First-principles data

DFT-PBEsol predicts that face-centered tetragonal In (2 GPa) has a mean atomic volume of 25 Å3/atom. As measured, In (I4/mmm) at ambient pressure has a volume of 25.49 Å³/atom (diffraction). DFT-PBEsol predicts that PbPtSeTe (#160) has a formation energy per atom of -0.3 eV atom⁻¹. PET-MAD-S 1.6 (machine-learned potential) predicts that NbSiC (#129) has a bulk modulus K of 198 GPa. DFT-HSE06 predicts that zinc-blende BAs has a theoretical electronic band gap of 1.9 eV. Experimentally, it has a band gap of 1.82 eV (zincblende). r2SCAN+rVV10 gives rhombohedral KNbO3 (R3m) (at 2 GPa) (remark: doubtful) a hole effective mass m_h* harmonically averaged over directions of 1.464 m₀. PBE+D3(BJ) predicts that 2H-SnS2 (P-3m1) (-1% biaxial strain in the (0001) plane) has an elastic stiffness coefficient c13 of 13.94 GPa, an elastic stiffness coefficient c33 of 31.53 GPa, an elastic stiffness coefficient c44 of 10.42 GPa, a strain energy E_s of 2.307 meV per atom, an average in-plane normal stress (+ tensile, − compressive) of -1.475 GPa and a ν_H of 0.243. In experiments on unstrained SnS2 (2H (also labelled 1T), trigonal berndtite, P-3m1), the C33 is 39 GPa (single crystal, 295 K, rho*v_L^2 from time-domain Brillouin scattering velocity). WC gives Nb4CN3 (#123) a mean atomic volume of 11 Å3/atom. DFT-PBEsol predicts that fluorite-type NbH2 (#225) has an elastic stiffness coefficient c44 of 87.71 GPa, a ν_H of 0.316, a longitudinal sound velocity v_l (polycrystalline) of 6.625 km s⁻¹, a speed of sound (shear waves, polycrystal) of 3.434 km s⁻¹ and a Debye temperature from elastic wave velocities of 580.3 K. DFT-PBEsol gives Pt2Ga3 (P-3m1) a DOS near E_F (about ±0.2 eV) of 0.228 states/eV per atom, a ħω_p (directional average) of 5.160 eV, an intraband plasma frequency ω_p (E ∥ ab) of 5.637 eV, a c-axis Drude plasma frequency of 4.039 eV, a ρ_0λ averaged over transport directions of 16.80 10⁻¹⁶ Ω m² and a product of resistivity and electron mean free path in the ab plane of 14.45 10⁻¹⁶ Ω m². DFT-PBEsol predicts that TiTaNb2 (#99) has a formation energy per atom of 0.0 eV atom⁻¹. DFT (LDA) predicts that Zr3NbC4 (#221) has a mean atomic volume of 12 Å3/atom. DFT-PBEsol gives Sc2GaN3 (P-3m1) a theoretical electronic band gap of 0.7 eV. PET-OMAD-S (machine-learned potential) predicts that half-Heusler LiZnAs (#216) has a mean atomic volume of 17 Å3/atom. DFT (LDA) predicts that orthorhombic FeS2 (-1.5% uniaxial strain parallel to [001]) has a strain energy E_s of 2.754 meV per atom and an axial stress under uniaxial loading (tensile positive) of -4.581 GPa. DFT-PBE predicts that rock-salt BaS (Fm-3m) (-0.75% biaxial strain in the (111) plane) has a CBM effective mass of 0.42 m₀. SevenNet-0+D3(BJ) (machine-learned potential) predicts that c-BN has a mean atomic volume of 6 Å3/atom. As measured, it has a volume of 5.91 Å³/atom (diffraction). PBEsol on HSE06 bands + spin-orbit coupling gives ordered Sc0.5In0.5N (#156) a mobility of holes parallel to the basal plane at T = 300 K of 24.66 cm²/(V s), a c-axis μ_p at 300 K of 0.225 cm²/(V s), an average μ_h in the strain plane at 300 K of 24.66 cm²/(V s) and a hole mobility μ_h normal to the plane of strain at 300 K of 0.225 cm²/(V s). DFT-PBEsol gives ordered Hf0.5Ti0.5N (#187) an intrinsic resistivity at 300 K of 18 μΩ cm. HSE06@PBE gives AlBNP (#156) (-1% uniaxial strain parallel to [11-20]) a theoretical electronic band gap of 1.9 eV. DFT-PBE predicts that ordered Sn0.25Si0.75 (#115) has a mean atomic volume of 24 Å3/atom. DFT-PBEsol predicts that CaZn2P2 (#164) (remark: without LO-TO splitting) has a highest optical phonon frequency at Γ of 299 cm^-1. DFT-PBEsol gives Ca2PI (R-3m) a mean atomic volume of 29 Å3/atom. When it is measured, the volume is 29.75 Å³/atom (diffraction). DFT-r2SCAN gives tetragonal perovskite PbTiO3 ((001) biaxial strain, ε = +2%) a mean atomic volume of 13 Å3/atom. Experiment gives unstrained PbTiO3 (P4mm) a volume of 12.66 Å³/atom (90 K, diffraction). HSE06@PBE gives Sr2ZnN2 (I4/mmm) (at 20 GPa) a theoretical electronic band gap of 1.3 eV. DFT-PBEsol gives L12 ScAl3 ((111) biaxial strain, ε = +0.8%) a mean atomic volume of 17 Å3/atom. DFT-PBEsol gives zinc-blende CdS (F-43m) (+1.5% biaxial strain in the (110) plane) a longitudinal sound velocity v_l (polycrystalline) of 4.124 km s⁻¹, a speed of sound (shear waves, polycrystal) of 1.944 km s⁻¹ and a Debye temperature from elastic wave velocities of 222.7 K. Measurements on unstrained CdS (hexagonal, class 6mm, P63mc) find a transverse speed of sound of 1800 m/s (piezoelectrically stiffened shear mode v4D). Measurements on unstrained CdS (wurtzite, P63mc) find a longitudinal speed of sound of 4.24 km/s and a Debye temperature of 215 K (calorimetric, low-temperature limit). DFT-PBEsol gives NiAgRu2 (I4/mmm) (remark: without LO-TO splitting) a highest optical phonon frequency at Γ of 245 cm^-1. PBEsol on HSE06 bands + spin-orbit coupling gives rhombohedral Al4C3 (12 GPa) an isotropically averaged electron mobility μ_e at 300 K of 304.1 cm²/(V s), an electron mobility in the ab plane at 300 K of 374.3 cm²/(V s), an electron mobility μ_e in the c direction at 300 K of 163.6 cm²/(V s), a Tr(μ_h)/3 at T = 300 K of 21.18 cm²/(V s) and a mobility of holes parallel to the basal plane at T = 300 K of 26.75 cm²/(V s). PET-OMat-S (machine-learned potential) predicts that rock-salt YS (Fm-3m) (+1% uniaxial strain along [110]) has a mean atomic volume of 21 Å3/atom. Experiment gives unstrained YS (Fm-3m) a volume of 20.65 Å³/atom (diffraction). DFT-PBE predicts that NbC (P-6m2) has a product of resistivity and electron mean free path in the ab plane of 6.618 10⁻¹⁶ Ω m² and a ρλ along the c-axis of 8.437 10⁻¹⁶ Ω m². DFT-PBEsol gives Nb2CN (#123) a mean atomic volume of 11 Å3/atom. DFT-PBEsol gives NaLi3Te2 (Pn-3m) a hole effective mass m_h* harmonically averaged over directions of 0.509 m₀, an isotropic shear modulus μ (Hill approximation) of 13.60 GPa, a Young's modulus (Voigt–Reuss–Hill average) of 34.53 GPa, a highest zone-center phonon frequency of the computed cell of 341.6 cm^-1, a formation energy referenced to the Fm-3m phases of Li2Te and Na2Te of 48.26 meV per atom and a ν_H of 0.270.